## Fe3Pt2Pd3Ag4 in P2/m, on the lattice of Fe3Pt2Pd3Ni4
PBEsol results
computed band gap: 0.00 eV

## SrSc2SnO6 in R32
MACE-MPA-0 (machine-learned potential) results
remark: without LO-TO splitting
top optical phonon: 703 cm⁻¹

## YNbO4 in P21, -2% biaxial strain in the (001) plane
rev-vdW-DF2 results
hole mass (harmonic mean over directions): 1.701 m_e

## ferroelectric LiNbO3 in R3c, +1.5% biaxial strain in the (0001) plane
RPBE results
hole mass (harmonic mean over directions): 2.401 m_e
energy relative to the unstrained cell: 2.512 meV/atom
mean in-plane stress, positive in tension: 2.590 GPa

## RbC8 in P6/mmm, uniaxial strain ∥ [0001]: -1%
LDA results
mean transverse strain: 0.021 %

## LuScTa2O8 in P2, -0.8% biaxial strain in the (001) plane
PBE results
energy relative to the unstrained cell: 1.555 meV/atom
mean in-plane stress, positive in tension: -2.279 GPa

## NbWV2O8 in P2/m, uniaxial strain ∥ [100]: -1%
PBE results
density of states within about 0.4 eV of the Fermi level: 0.502 states/eV per atom
spin polarisation near the Fermi level: 69.78 %
largest spin moment on one atom: 1.645 μB
energy relative to the unstrained cell: 0.555 meV/atom
uniaxial stress, positive in tension: -1.447 GPa

## ordered GaAs0.75P0.25 in P-43m
PBEsol results
Poisson's ratio (Hill average): 0.242
Vickers hardness (empirical estimate): 6.867 GPa
longitudinal speed of sound in a polycrystal: 5.148 km/s
transverse speed of sound in a polycrystal: 3.004 km/s
elastic Debye temperature: 353.9 K

## zinc-blende BP in F-43m
PBE results
volume: 11.7 Å³ per atom
experimental value: volume 11.77 Å³/atom (diffraction)

## ordered In0.5Ga0.5P in Cm
PBE results
mean distance from the P site to its 4 nearest neighbours: 2.485 Å

## NiAs-type MgTe in P63/mmc
MACE-MPA-0 (machine-learned potential) results
volume: 26.6 Å³ per atom
experimental value: MgTe (P63mc): volume 32.42 Å³/atom (diffraction)

## K3ClI2 in P-3m1
PBEsol results
lowest optical phonon at the zone centre (negative if imaginary): 43.88 cm⁻¹
mean electronic relative permittivity: 2.810
long-wavelength refractive index (mean over directions): 1.676
birefringence (extraordinary less ordinary index): -0.013